First-principles data

HSE predicts that ordered Mg0.5Hg0.25Cd0.25Te in P3m1 has a theoretical energy gap of 1.38 eV. HISS predicts that Y2MnZn4Ga3 in P-4m2 has a theoretical energy gap of 0.00 eV. r²SCAN gives Zr3Ta3Si4 in Amm2 a theoretical energy gap of 0.00 eV. HSE predicts that BeAg2SnS4 in I-42m has a theoretical energy gap of 1.49 eV. HSEsol predicts that SnGeS3 in P-31m has a theoretical energy gap of 0.00 eV. In the lab, SnGeS3 (P21/c) shows a band gap of 2.23 eV. HSE gives Mg3SSe2 in P3m1 a theoretical energy gap of 3.66 eV. GW (G0W0 from r²SCAN) predicts that Ga4GeSb2Te in Fmm2 (I-42m order) has a theoretical energy gap of 0.85 eV. DFT-LDA predicts that ZrSn3S5Te3 in P3m1 (at 1 GPa) has a theoretical energy gap of 0.00 eV.